In the lab, CaSe (Fm-3m) shows a band gap of 3.85 eV. PBE0-1/3 gives rock-salt CaSe [Fm-3m] a computed band gap of 4.22 eV.